Calculated properties

Formula, Symmetry, System, Functional, Remark, Result, experiment
orthorhombic ordered Ta0.5Nb0.5MoP2, "Pmm2, No. 25", -, PET-OMat-S (machine-learned potential), -, minimum optical phonon frequency ω_min at the Γ point (imaginary modes negative) 80.51 cm^-1, -
monoclinic HfMgO8Ta2, "P2, No. 3", constrained to the MgTiTa2O8 lattice, PBEsol, -, "isotropic shear modulus μ (Hill approximation) 76.16 GPa; VRH Young's modulus 203.4 GPa; Poisson's ratio (Voigt–Reuss–Hill average) 0.335; isotropic aggregate V_P 5.921 km s⁻¹; speed of sound (shear waves, polycrystal) 2.947 km s⁻¹", -
rhombohedral HgMgS6Zn4, "R3m, No. 160", -, PBEsol, -, average volume per atom 21.2 Å3/atom, -
w-boron nitride, -, ε_biax = +1.2% in the (0001) plane, revPBE+D3, -, average volume per atom 6.1 Å3/atom, unstrained BN (F-43m): volume = 5.91 Å³/atom (diffraction)
tetragonal Hf2O8SiV, "P-4m2, No. 115", 1.5 GPa, r2SCAN, -, highest spin magnetic moment among all atomic sites 1.079 μ_B, -
triclinic AlGa4In2O12Sc, "P1, No. 1", -, MACE-MPA-0 (machine-learned potential), doubtful: it relaxed to a cell whose proportions differ from the given one's by over 8%, heat of formation -2.19 eV/atom, -
monoclinic S2SeZn3, "Cc, No. 9", -, LDA, -, average volume per atom 19.6 Å3/atom, -
hexagonal CaCdSn, "P-62m, No. 189", -, r2SCAN, doubtful: it includes the strain energy of another functional's geometry, heat of formation -0.56 eV/atom, -
monoclinic CGe3, "C2/m, No. 12", ε_biax = -1% in the (010) plane, r²SCAN+rVV10, -, mean density of states in a window of roughly ±0.2 eV centred on E_F 0.047 states/eV per atom, -
hexagonal InSe2Te2V, "P-6m2, No. 187", -, optB88-vdW, -, magnetic moment per atom 0.20 μ_B/atom, -
hcp Pd, P63/mmc, -, EAM (force field), -, average volume per atom 14.7 Å3/atom, Pd (Fm-3m): volume = 14.71 Å³/atom (diffraction)
AlB2N3, P63/mmc, at 3 GPa, PBE+D3(BJ), -, unit cell dimension a 2.753 Å; c-axis length 18.87 Å; crystal density 2.430 g/cm³; mean NN distance 1.589 Å; shortest Al–neighbor distance in the first coordination shell 1.589 Å; maximum distance from Al to its first-shell neighbors 1.589 Å, -
rock-salt HgS, Fm-3m, at 8 GPa, r2SCAN, -, calculated bandgap 0.00 eV, HgS (P3221) at ambient pressure: band gap = 2.0 eV
tetragonal Ba2Cl2Cu3O4, "I4/mmm, No. 139", -, SevenNet-0 (machine-learned potential), -, average volume per atom 20.3 Å3/atom, volume = 19.10 Å³/atom (diffraction)
orthorhombic O5TaW, "Amm2, No. 38", -, r2SCAN, -, mean density of states in a window of roughly ±0.2 eV centred on E_F 0.414 states/eV per atom, -
orthorhombic AlB3N4, "Imm2, No. 44", 1 GPa, LDA, doubtful, reciprocal of the direction-averaged inverse hole effective mass 1.121 m_e, -
tetragonal BiLi2PPb, "P4mm, No. 99", -, vdW-DF-cx, -, heat of formation -0.15 eV/atom, -
rhombohedral antimony triiodide, -, "(0001) in-plane biaxial strain of +3%, no out-of-plane cell relaxation", PBE+D3(BJ), without LO-TO splitting, ω_max(Γ) 159 cm^-1, "unstrained SbI3 (R-3): highest zone-centre phonon = 177 cm⁻¹ (powder, Au mode, dispersed in Nujol, infrared absorption)"
rhombohedral InO3Sc, "R3m, No. 160", -, r2SCAN, -, heat of formation -2.78 eV/atom, -
hexagonal NaPSr, "P-62m, No. 189", ε_biax = -1% in the (0001) plane, PBE, -, total energy per atom referenced to zero strain 1.524 meV per atom; half-trace of the in-plane stress tensor (compression negative) -0.845 GPa, -
CuAu-ordered Al0.5Ga0.5N, -, -, HSE06@PBE, -, calculated direct band gap 3.949 eV, -
rhombohedral CIn2Te, "R3m, No. 160", ε_biax = +0.5% in the (0001) plane, PBEsol, -, strain perpendicular to the (0001) plane -0.243 %, -
cubic Lu2O7Pb2, "Fd-3m, No. 227", -, PBEsol, -, calculated direct band gap 0.973 eV, -
CuAlNBr, R3m, -, PBEsol, -, average volume per atom 16.5 Å3/atom, -